Within DFT-PBEsol, ordered ZnS$_{0.5}$Te$_{0.5}$ in P3m1 (+2% biaxial strain in the (0001) plane) is found to have a cell length a of 4.117 Å, a c-axis lattice parameter of 6.569 Å, a volumetric mass density of 5.003 g/cm^3, a nearest-neighbor distance averaged over all atoms of 2.417 Å, a minimum first-shell coordination distance d$_{min}$ of Te of 2.582 Å and a maximum first-shell Te–neighbour separation r$_{max}$ of 2.633 Å.
Within DFT-PBEsol, rock-salt SrO in Fm$\bar{3}$m (-0.5% biaxial strain in the (111) plane) is found to have a cell length a of 5.123 Å, a volumetric mass density of 5.119 g/cm^3, a nearest-neighbor distance averaged over all atoms of 2.562 Å, a minimum first-shell coordination distance d$_{min}$ of O of 2.562 Å, a maximum first-shell O–neighbour separation r$_{max}$ of 2.562 Å and a perpendicular strain ε$_{⊥}$ along the (111) normal of 0.351 %. Measurements on unstrained SrO (NaCl type (B1), Fm-3m) find a = 5.13 Å. Measurements on unstrained SrO (cubic, Fm-3m) find a density of 5.1 g/cm³ (298 K).
Within DFT (r2SCAN), Hf$_{2}$ZrCN$_{2}$ in P3m1 is found to have a cell length a of 3.248 Å, a c-axis lattice parameter of 7.946 Å, a volumetric mass density of 11.17 g/cm^3 and a nearest-neighbor distance averaged over all atoms of 2.259 Å.
Within DFT-PBEsol, PdTe2 in P-3m1 (-1.2% biaxial strain in the (0001) plane) is found to have a cell length a of 3.991 Å, a c-axis lattice parameter of 5.148 Å, a volumetric mass density of 8.455 g/cm^3, a nearest-neighbor distance averaged over all atoms of 2.688 Å, a minimum first-shell coordination distance d$_{min}$ of Te of 2.688 Å and a maximum first-shell Te–neighbour separation r$_{max}$ of 2.688 Å. When unstrained PdTe2 (Cd(OH)2 (C6) type, P-3m1) is measured, the density is 8.3 g/cm³ (single crystal, X-ray density). When unstrained PdTe2 (merenskyite, P-3m1) is measured, a = 4.037, c = 5.132 Å.
L12 PdCu$_{3}$ was studied in DFT-PBEsol, where its cell length a equals 3.657 Å, its volumetric mass density equals 10.09 g/cm^3, its nearest-neighbor distance averaged over all atoms equals 2.586 Å and its mean nearest-neighbour (NN) distance of palladium for a coordination number of 12 equals 2.586 Å. Measurements on it find a = 3.662 Å (α', ordered Cu3Au type).
Within rev-vdW-DF2, BN in P$\bar{6}$m2 (+1.5% biaxial strain in the (0001) plane) is found to have a cell length a of 2.549 Å, a c-axis lattice parameter of 6.495 Å, a volumetric mass density of 2.254 g/cm^3, a nearest-neighbor distance averaged over all atoms of 1.472 Å, a minimum first-shell coordination distance d$_{min}$ of B of 1.472 Å and a maximum first-shell B–neighbour separation r$_{max}$ of 1.472 Å. In the lab, unstrained BN (phase not stated) shows a density of 2.27 g/cm³ (theoretical density). In the lab, unstrained BN (α-BN, graphite type, P-6m2) shows a = 2.504, c = 6.674 Å.
bcc Nb was studied in DFT-PBEsol, where its cell length a equals 3.270 Å, its volumetric mass density equals 8.824 g/cm^3, its nearest-neighbor distance averaged over all atoms equals 2.832 Å, its minimum first-shell coordination distance d$_{min}$ of Nb equals 2.832 Å and its maximum first-shell Nb–neighbour separation r$_{max}$ equals 2.832 Å. Measurements on it find a = 3.302 Å and a density of 8.57 g/cm³ (bc cubic, 293 K).
Within DFT-PBEsol, Li$_{2}$CN$_{2}$ in I4/mmm is found to have a cell length a of 3.658 Å, a c-axis lattice parameter of 8.694 Å, a volumetric mass density of 1.539 g/cm^3, a nearest-neighbor distance averaged over all atoms of 1.563 Å, a minimum first-shell coordination distance d$_{min}$ of N of 1.235 Å and a maximum first-shell N–neighbour separation r$_{max}$ of 1.235 Å. Experimentally, it has a = 3.687, c = 8.668 Å (diffraction) and a density of 1.51 g/cm³ (tetragonal).
Within DFT-PBEsol, α-quartz SiO$_{2}$ (-1% biaxial strain in the (0001) plane) is found to have a cell length a of 4.909 Å, a c-axis lattice parameter of 5.464 Å, a volumetric mass density of 2.625 g/cm^3, a nearest-neighbor distance averaged over all atoms of 1.620 Å, a minimum first-shell coordination distance d$_{min}$ of Si of 1.620 Å and a maximum first-shell Si–neighbour separation r$_{max}$ of 1.625 Å. When unstrained SiO2 (quartz, P3121) is measured, a = 4.9, c = 5.4 Å (single crystal). When unstrained SiO2 (β-quartz (low-temperature form, trigonal), P3121) is measured, the density is 2.65 g/cm³ (293 K).
Within DFT (r2SCAN), ordered Zr$_{0.5}$Ti$_{0.5}$N in R$\bar{3}$m is found to have a cell length a of 3.132 Å, a c-axis lattice parameter of 15.28 Å, a volumetric mass density of 6.413 g/cm^3 and a nearest-neighbor distance averaged over all atoms of 2.189 Å.
Cu2Sb in P4/nmm was studied in DFT-PBEsol, where its cell length a equals 3.959 Å, its c-axis lattice parameter equals 6.049 Å, its volumetric mass density equals 8.718 g/cm^3 and its nearest-neighbor distance averaged over all atoms equals 2.569 Å. Experiment gives it a = 3.99, c = 6.09 Å (Cu2Sb type) and a density of 8.339 g/cm³.
rock-salt CaTe in Fm-3m (-2% biaxial strain in the (111) plane) was studied in DFT-PBEsol, where its cell length a equals 6.245 Å, its volumetric mass density equals 4.577 g/cm^3, its nearest-neighbor distance averaged over all atoms equals 3.122 Å, its minimum first-shell coordination distance d$_{min}$ of Te equals 3.122 Å, its maximum first-shell Te–neighbour separation r$_{max}$ equals 3.122 Å and its perpendicular strain ε$_{⊥}$ along the (111) normal equals 1.716 %. Experiment gives unstrained CaTe (B1, Fm-3m) a density of 4.33 g/cm³. Experiment gives unstrained CaTe (rocksalt, Fm-3m) a = 6.345 Å.
alpha-GeTe (at 4 GPa) was studied in DFT (r2SCAN), where its cell length a equals 4.112 Å, its c-axis lattice parameter equals 10.39 Å, its volumetric mass density equals 6.559 g/cm^3, its nearest-neighbor distance averaged over all atoms equals 2.793 Å, its minimum first-shell coordination distance d$_{min}$ of Ge equals 2.793 Å and its maximum first-shell Ge–neighbour separation r$_{max}$ equals 3.098 Å. In experiments on GeTe (R3m) at ambient pressure, a = 4.173, c = 10.691 Å (300 K, diffraction). In experiments on GeTe (rhombohedral, R3m) at ambient pressure, the density is 6.19 g/cm³.
Within DFT-PBEsol, hexagonal La$_{2}$O$_{3}$ (+1.2% biaxial strain in the (0001) plane) is found to have a cell length a of 3.951 Å, a c-axis lattice parameter of 5.941 Å, a volumetric mass density of 6.734 g/cm^3, a nearest-neighbor distance averaged over all atoms of 2.436 Å, a minimum first-shell coordination distance d$_{min}$ of O of 2.368 Å and a maximum first-shell O–neighbour separation r$_{max}$ of 2.705 Å. Experimentally, unstrained La2O3 (P-3m1) has a density of 6.51 g/cm³ (approximate). Experimentally, unstrained La2O3 (hexagonal, P-3m1) has a = 3.94, c = 6.13 Å.
Within DFT-PBEsol, B2 RhIn is found to have a cell length a of 3.189 Å, a volumetric mass density of 11.15 g/cm^3 and a nearest-neighbor distance averaged over all atoms of 2.762 Å. Experimentally, it has a = 3.2 Å (CsCl type (B2)).
AlBNP in P3m1 (+1.6% biaxial strain in the (0001) plane) was studied in DFT-PBEsol, where its cell length a equals 3.205 Å, its c-axis lattice parameter equals 5.279 Å, its volumetric mass density equals 2.926 g/cm^3, its nearest-neighbor distance averaged over all atoms equals 1.778 Å, its minimum first-shell coordination distance d$_{min}$ of B equals 1.595 Å and its maximum first-shell B–neighbour separation r$_{max}$ equals 1.595 Å.